With HSE06, we obtain for cubic SrTiO3 a computed bandgap energy of 3.28 eV. Experiment gives it a band gap of 3.2 eV (298 K).
With HSE06, we obtain for a sheet of FeBr2 (+1% biaxial strain in its plane) a largest local magnetic moment (spin contribution) of 3.622 μ_B.
Calculations on AgCuO4 (space group Imma, #74) with MACE-MPA-0 (machine-learned potential) yield a volume of 14.3 Å³/atom.
Calculations on MoReTe4 (space group P-6m2, #187) with PBE yield a DOS within ~0.2 eV of EF of 0.583 states/eV per atom.
With rigid-ion Morse (force field), we obtain for SnGeSi6O16 (space group C2, #5) (-1% equibiaxial strain in (010)) a strain energy of 0.287 meV atom⁻¹ and a mean in-plane stress σ∥ (positive = tensile) of -0.297 GPa.
Calculations on Hf2WN3 (space group Immm, #71) (at a pressure of 12 GPa) with revTPSS yield a DOS within ~0.2 eV of EF of 0.316 states/eV per atom.
With PBEsol, we obtain for Mg4VN4 (space group P-43m, #215) (-2.4% equibiaxial strain in (001)) a net magnetization of 0.11 Bohr magnetons per atom.
Calculations on rock-salt SnSb with PBE yield a K0 of 49 GPa.
With r2SCAN, we obtain for NiCrO4 (space group Cmcm, #63) ([100] axis strained uniaxially by +0.5%) an a-axis lattice constant of 5.497 Å, a b lattice parameter of 8.144 Å, a c-axis length of 6.093 Å, a D_calc of 4.253 g/cm³, a mean nearest-neighbour distance of 1.713 Å and a minimum first-shell distance around Ni of 1.974 Å. As measured, NiCrO4 (Cmcm) has a = 5.482, b = 8.237, c = 6.147 Å (diffraction, on the paper's own axes).
Calculations on Fe5Co3 (space group Cmmm, #65) (-0.75% equibiaxial strain in (001)) with MEAM (force field) yield a volume of 11.4 Å³/atom.
With r2SCAN, we obtain for CoNiGe (space group P3m1, #156) (lattice fixed to that of PdNiGe) a DOS within ~0.2 eV of EF of 0.639 states/eV per atom, a spin polarization near the Fermi level of -39.72 % and a largest local magnetic moment (spin contribution) of 1.743 μ_B.
Calculations on PbSi5Ge6 (space group P3m1) with PET-MAD-S 1.6 (machine-learned potential) yield a lowest optical phonon frequency at Γ (imaginary shown as negative) of 30.98 cm-1.